Within HSEsol, Si2N2O (Cmc21) (at 16 GPa) is found to have a computed minimum direct energy gap of 7.725 eV.
CoPdSi<sub>2</sub> (P2<sub>1</sub>, no. 4) was studied in PBEsol, where its shortest bond length from Pd to its first coordination sphere equals 2.426 Å and its first-shell Pd bond distance (max.) equals 2.855 Å.
ilmenite-type MgGeO3 (R-3) was studied in PBE, where its enthalpy of formation equals -2.10 eV per atom. Experimentally, MgGeO3 (phase not stated) has a formation enthalpy of -1208.3 kJ/mol (298 K).
Within PET-MAD-S 1.6 (machine-learned potential), Ta<sub>3</sub>Al<sub>5</sub> (Pmmm, no. 47) is found to have a bulk elastic modulus of 137 GPa.
SrSnS3 (R3m) (at 3 GPa) was studied in GW (G0W0 from PBEsol), where its computed energy gap equals 0.59 eV.
Within GFN1-xTB (tight binding), ordered In<sub>0.2</sub>Ga<sub>0.8</sub>As (R3m, no. 160) (under 4 GPa) is found to have a mean atomic volume of 22.9 A^3/atom.
Within LDA, a 2D form of ordered Hf<sub>0.5</sub>Zr<sub>0.5</sub>S<sub>2</sub> is found to have an electron affinity χ of 5.52 eV.
Sc<sub>2</sub>YAlO<sub>6</sub> (R3, no. 146) was studied in PBEsol, where its computed energy gap equals 4.42 eV.
Within PBE, ordered Hf<sub>0.25</sub>Zr<sub>0.75</sub>O<sub>2</sub> (Pmm2, no. 25) is found to have a computed minimum direct energy gap of 4.214 eV.
Within PBEsol, a sheet of Sn3S4Se2 (remark: doubtful) is found to have a m<sub>e</sub>* of 0.33 mₑ.
Within PBE, LCO (No. 186) is found to have an E − E(R-3m) of 17.68 meV atom⁻¹.
Within PBEsol, SrTiO3 (Amm2) (on the lattice of BaTiO3) is found to have a computed minimum direct energy gap of 3.135 eV. Experiment gives unstrained SrTiO3 (cubic perovskite, Pm-3m) a smallest direct gap of 3.77 eV (single crystal, 300 K, spectroscopic ellipsometry).
Within revPBE, TaTiN2 (P4/mmm) (+0.8% biaxial strain in the (001) plane) is found to have a mean atomic volume of 10.5 A^3/atom.
RuRh<sub>2</sub>Ni (P3m1, no. 156) was studied in PBE (remark: doubtful: it includes the strain energy of another functional's geometry), where its enthalpy of formation equals 0.09 eV per atom.
NbFeSb (F-43m) was studied in r²SCAN, where its enthalpy of formation equals -0.27 eV per atom.
Within r²SCAN, CeCuSiH (P-3m1) is found to have a mean atomic volume of 15.0 A^3/atom.
Within PBEsol, TaWMo<sub>2</sub> (P2/m, no. 10) is found to have a density of states within about 0.2 eV of the Fermi energy of 0.413 states/eV per atom and a mean Fermi speed of 7.367 10⁵ m/s.
Within PBEsol, AgLi2CuS2 (P-6m2) (at 12 GPa) is found to have a mean atomic volume of 13.1 A^3/atom.
Within PET-OMAD-S (machine-learned potential), theta-Al<sub>2</sub>O<sub>3</sub> (C2/m, no. 12) (uniaxial strain ε = +1% along [010]) is found to have a ΔE vs. the undeformed cell of 1.019 meV atom⁻¹ and a stress along the uniaxial loading direction (positive for tension) of 3.407 GPa.
Nb2TiVSe8 (C2/m) was studied in PBEsol, where its density equals 6.208 g/cm3, its avg. NN distance r<sub>NN</sub> equals 2.506 Å, its length of lattice vector a equals 11.21 Å, its lattice parameter b equals 6.826 Å, its c equals 6.407 Å and its conventional unit-cell parameter β equals 90.61 deg.
CaMnCo10 (P6/mmm) (on the lattice of CaTiCo10) was studied in PBE, where its density of states within about 0.4 eV of the Fermi energy equals 1.232 states/eV per atom, its spin polarization near E<sub>F</sub> equals -75.52 % and its maximum atom-resolved spin moment equals 3.875 μB.
Within PBEsol, CsAu<sub>3</sub>AsCl (P3m1, no. 156) (remark: doubtful: it includes the strain energy of another functional's geometry) is found to have an enthalpy of formation of -0.28 eV per atom.
RuNiSi<sub>4</sub> (R-3m, no. 166) (under 2.5 GPa) was studied in PET-OMAD-S (machine-learned potential), where its mean atomic volume equals 13.7 A^3/atom.
w-BN (P6<sub>3</sub>mc, no. 186) was studied in LDA, where its E − E(P63/mmc) equals -45.15 meV atom⁻¹.
ordered Cd<sub>0.5</sub>Zn<sub>0.5</sub>O (R-3m, no. 166) was studied in PBEsol (remark: doubtful: it includes the strain energy of another functional's geometry), where its enthalpy of formation equals -1.16 eV per atom.
InGaAlAs<sub>3</sub> (P3m1, no. 156) was studied in PET-MAD-S 1.6 (machine-learned potential), where its elastic constant C<sub>44</sub> equals 28.36 GPa.
strontiofluorite (SrF<sub>2</sub>) (+1.2% (110) biaxial strain) was studied in PBEsol, where its ΔE vs. the undeformed cell equals 1.375 meV atom⁻¹ and its half-trace of the in-plane stress tensor (compression negative) equals 1.454 GPa.
LaLuAl<sub>2</sub>O<sub>6</sub> (I-42m, no. 121) was studied in PBEsol, where its computed energy gap equals 3.78 eV.
Ba2ScSbO6 (Fm-3m) was studied in r²SCAN, where its computed energy gap equals 4.19 eV. Experimentally, Ba2ScSbO6 (Fm-3m) has a band gap of 4.2 eV (powder, diffuse reflectance).
BaAlSiH (P3m1, no. 156) (+0.5% (0001) biaxial strain) was studied in PBE, where its lowest zone-center optical phonon frequency (negative if imaginary) equals 136.3 cm^-1.
Within AM05, HfZrCN (P-6m2, no. 187) (-1% (0001) biaxial strain) is found to have a density of states at the Fermi energy of 0.242 states/eV per atom, a ΔE vs. the undeformed cell of 4.550 meV atom⁻¹ and a half-trace of the in-plane stress tensor (compression negative) of -6.087 GPa.
Within MS2, MoRhCo2 (P3m1) is found to have a total magnetic moment per atom of 0.85 Bohr magnetons per atom.